First-principles data

Calculations on a neutral vacant O site in La$_{7}$Sc$_{8}$ThO$_{24}$ (space group P$\bar{1}$) (O-rich) with DFT-r2SCAN yield a formation energy of 6.66 eV.
Calculations on Lu$_{2}$SiO$_{4}$(SO$_{4}$) (space group I$\bar{4}$m2) with DFT-r2SCAN yield an electronic permittivity by r2SCAN of 3.18.
Calculations on Hf$_{2}$Ti$_{2}$Nb$_{2}$CdB$_{10}$O$_{2}$ (space group P$\bar{6}$m2) with DFT-r2SCAN yield a bulk modulus of 162 GPa.
Calculations on CaCu$_{5}$RuV$_{6}$O$_{23}$ (space group P2$_{1}$) with r²SCAN+U+rVV10 yield a density of 4.22 g/cm³ and an energy above competing phases of 150 meV/atom.
Calculations on Ca2Ru2Al2B (space group I4/mmm) with DFT-PBEsol yield a shear modulus of 56 GPa and a Young's modulus of 137 GPa.
With r²SCAN+rVV10, averaged at 300 K, we obtain for TlHo$_{2}$(AsO$_{4}$)$_{3}$ (space group Fddd) a mean hole mass of 3.72 mₑ.
Calculations on GdIn$_{7}$Se$_{20}$ (space group P2$_{1}$) with r²SCAN+rVV10 yield a density of 5.27 g/cm³, an energy above competing phases of 76 meV/atom and a cohesive energy of 3.29 eV/atom.
Calculations on Cd2PI (space group I-42d) with DFT-r2SCAN yield a volume of 32.2 Å³/atom.
Calculations on the (01-15) surface of Sm2Th2UO10 (space group R-3m) (on: anion) with DFT-r2SCAN yield an adsorption energy of H on an anion of -1.35 eV.
With DFT-r2SCAN, we obtain for Ac4Mg7Ge6 (space group C2/m) a bulk modulus of 57 GPa.
With r²SCAN+U+rVV10, we obtain for Cu$_{7}$Al$_{2}$O$_{10}$ (space group P$\bar{1}$) a density of 5.77 g/cm³ and an energy above competing phases of 87 meV/atom.
With DFT-r2SCAN, we obtain for KGaS$_{2}$ (space group I$\bar{4}$2d) a formation energy of -1.19 eV/atom.
Calculations on ZrTaIr2SnSb (space group P-4m2) with DFT-r2SCAN yield a bulk modulus of 178 GPa.
With r²SCAN+rVV10, we obtain for MnIn17Ga18As35S (space group Pm) a magnetic moment of 0.00 μB/atom.
Calculations on YPd$_{4}$Cu$_{6}$Au$_{2}$ (space group Cm) with DFT-r2SCAN yield a magnetic moment of 0.00 μB/atom.
Calculations on a H interstitial in Ni$_{4}$Ga$_{3}$Ge$_{4}$ (space group R$\bar{3}$m) with DFT (LDA) yield a binding energy of one added H atom of -0.59 eV, a volume that one added H atom takes up of 3.3 Å³ and a change of the cell's net moment with one H atom added of 0.00 μB.
With DFT-r2SCAN, we obtain for Hf$_{5}$GaGe$_{3}$ (space group P6$_{3}$/mcm) a magnetic moment of 0.00 μB/atom.
With r²SCAN+U, we obtain for Mg6Cr5VO24 (space group P21/m) a formation energy of -2.21 eV/atom.
Calculations on CoNiGe (space group P6$_{3}$/mmc) with DFT-r2SCAN yield a density of 9.15 g/cm³, an energy above competing phases of 109 meV/atom, a cohesive energy of 4.49 eV/atom and a states at Fermi level of 0.60 per eV per atom.
Calculations on β-KrF$_{2}$ with r²SCAN+rVV10 yield a density of 3.51 g/cm³, an energy above competing phases of 19 meV/atom and a cohesive energy of 0.73 eV/atom. In the lab, KrF2 (solid) shows a density of 3.22 g/cm³.
Calculations on a (10$\bar{1}$4)-oriented surface of Y$_{2}$SnTe (space group R$\bar{3}$m) (slab: large) with RPBE yield an adsorption energy of H by RPBE of 0.12 eV, an adsorption energy of S by RPBE of -1.46 eV and an adsorption energy of H less that of S by RPBE of 1.58 eV.
Calculations on Bi$_{5}$Ir$_{2}$O$_{12}$ (space group C2/m) with DFT-r2SCAN yield a density of 9.79 g/cm³, an energy above competing phases of 47 meV/atom, a cohesive energy of 4.27 eV/atom and a states at Fermi level of 0.24 per eV per atom.
With DFT-r2SCAN, we obtain for K$_{3}$CuS$_{2}$ (space group I4$_{1}$32) a density of 2.21 g/cm³, an energy above competing phases of 81 meV/atom and a cohesive energy of 3.07 eV/atom.
Calculations on LiAg$_{2}$GaAl$_{2}$O$_{6}$ (space group R$\bar{3}$m) with DFT-r2SCAN yield a calculated least direct gap of 2.90 eV.
With DFT-r2SCAN, we obtain for Fe$_{7}$Pt (space group Im$\bar{3}$m) a largest atomic moment of 2.95 μB, a magnetisation of 2.34 T, a size of the spin polarisation at Fermi level of 23 % and a lead of parallel spins over the best other order of 187 meV per magnetic atom.
Calculations on Ga$_{4}$Al$_{5}$Sb$_{9}$ (space group P3m1) with r²SCAN+rVV10 yield a formation energy of -0.22 eV/atom.
Calculations on the (0001) surface of Li13Zn11N12 (space group P3m1) with DFT-r2SCAN yield a surface energy of 0.81 J/m2.
Calculations on a (0001)-oriented surface of Tl$_{2}$NbSe$_{2}$ (space group R3m) with r²SCAN+rVV10 yield a work function of 3.01 eV.
With DFT-r2SCAN, we obtain for a (010)-oriented surface of LiPbB$_{5}$O$_{10}$ (space group P2$_{1}$/c) an ionization potential of 7.24 eV.
With r²SCANh, we obtain for Sr$_{4}$GeTe$_{2}$ (space group I$\bar{4}$2d) a calculated band gap of 1.73 eV.
With DFT-r2SCAN, we obtain for NiPt (space group P3m1) a largest atomic moment of 1.11 μB, a magnetisation of 0.00 T, a size of the spin polarisation at Fermi level of 0.00 % and a lead of parallel spins over the best other order of -9 meV per magnetic atom. As measured, Ni0.5Pt0.5 (alloy, Fm-3m) has an ordered moment of 0.28 μB (for Ni, magnetic diffuse neutron scattering) and a saturation moment per atom of 0.22 μB (average moment per atom).
With r²SCAN+rVV10, we obtain for Cs$_{5}$Ba$_{4}$Nb$_{4}$O$_{16}$ (space group P$\bar{1}$) a formation energy of -2.73 eV/atom.